{"formula": "Na4SnS4", "sg": "P-421c", "xc": "HSE06@PBE", "calculated minimum direct band gap [eV]": 3.044}
{"formula": "Sc2O3", "case": "(0001) film, about 7 Å thick", "xc": "WC", "calculated minimum direct band gap [eV]": 4.991}
{"formula": "B2 KCl", "sg": "Pm-3m", "case": "(110) surface, 13.6 Å film", "xc": "HSE06@PBE", "calculated minimum direct band gap [eV]": 5.463, "experiment": "bulk KCl (Fm-3m): optical gap = 7.8 eV (lowest absorption peak)"}
{"formula": "InAl2PAs2", "sg": "Imm2, no. 44", "case": "(100) surface plane, 8.2 Å thick", "xc": "HSE06@PBE", "calculated minimum direct band gap [eV]": 2.238}
{"formula": "wurtzite aluminum monophosphide", "sg": "P6_3mc, no. 186", "case": "(10-10) surface plane, 13.5 Å thick", "xc": "AM05", "calculated minimum direct band gap [eV]": 1.859, "experiment": "bulk AlP (phase not stated): smallest direct gap = 3.62 eV (77 K)"}
{"formula": "niobium(III) nitride", "sg": "I4_1md, no. 109", "xc": "HSE06@PBE", "calculated minimum direct band gap [eV]": 1.246}
{"formula": "rutile germanium(IV) oxide", "sg": "P4_2/mnm, no. 136", "case": "(100) surface plane, 8.9 Å thick", "xc": "HSE06@PBE", "calculated minimum direct band gap [eV]": 3.966, "experiment": "bulk GeO2 (rutile, P42/mnm): band gap = 4.68 eV"}
{"formula": "AlBN2", "sg": "P3m1, no. 156", "case": "(11-20) surface plane, 8.6 Å thick", "xc": "DFT (LDA)", "calculated minimum direct band gap [eV]": 2.705}
{"formula": "Sr2GaSbO6", "sg": "I4/m, no. 87", "xc": "WC", "calculated minimum direct band gap [eV]": 1.369}
{"formula": "copper aluminium ditelluride", "sg": "I-42d, no. 122", "case": "(110) surface plane, 8.5 Å thick", "xc": "PBE+D3(BJ)", "calculated minimum direct band gap [eV]": 1.199, "experiment": "bulk CuAlTe2 (I-42d): band gap = 2.06 eV"}
{"formula": "2H-LiNbS2", "sg": "P63/mmc", "case": "(11-20) surface, 8.3 Å film", "xc": "DFT (LDA)", "remark": "doubtful: the gap is so narrow that the bands may be crossed or inverted", "calculated minimum direct band gap [eV]": 0.061}
{"formula": "ordered In0.4Ga0.2Al0.4P", "sg": "R3m, no. 160", "xc": "DFT-PBE", "calculated minimum direct band gap [eV]": 1.216}